Calculated properties

r2SCAN with independent particles and HSE06's gap run on trigonal EuB2O3F2 [P31m], gap: HSE06, wavelength: 589, thickness: 500 finished: IPA optical dielectric constant = 2.74
r2SCANh run on Th2(CN2)N2 [P-3m1] finished: computed bandgap = 3.08 eV
r2SCAN run on tetragonal PmRbF4 [P4/mmm] (remark: 4f moments left out) finished: net spin moment = 0.00 μB/atom
r2SCAN+rVV10 run on MgIn2Se4 [Cmcm] finished: ΔEf = -0.87 eV atom⁻¹
PBEsol run on orthorhombic Pt2PaLu [Amm2] finished: computed bandgap = 0.00 eV
PBE run on C15 Mo2Zr [Fd-3m] finished: shear modulus = 57.9 GPa, tensile modulus = 157 GPa; vs measured: shear modulus = 66.1 GPa (longitudinal and transverse sound velocities)
r2SCAN run on IrSbAs [P21/c] finished: average volume per atom = 19.9 Å3/atom
r2SCAN+rVV10 run on orthorhombic OsTeSe [Pmn21] finished: crystal density = 10.61 g/cm3, E_hull (compound itself excluded from the hull) = 36 meV atom⁻¹, cohesion energy = 4.73 eV atom⁻¹
r2SCAN run on monoclinic EuLiO2 [P21/c] finished: crystal density = 5.75 g/cm3, E_hull (compound itself excluded from the hull) = 28 meV atom⁻¹, cohesion energy = 5.04 eV atom⁻¹
r2SCAN run on BaTa2O6 [P4/mmm] finished: net spin moment = 0.00 μB/atom
r2SCAN run on rhombohedral La2Sr7O10 [R-3m] finished: computed minimum direct band gap = 3.97 eV
r2SCAN run on orthorhombic VMg2O3 [Imm2] finished: magnetisation with non-collinear order allowed = 0.03 T, stabilization energy of the lowest collinear or noncollinear state relative to the ferromagnet = 252 meV per magnetic atom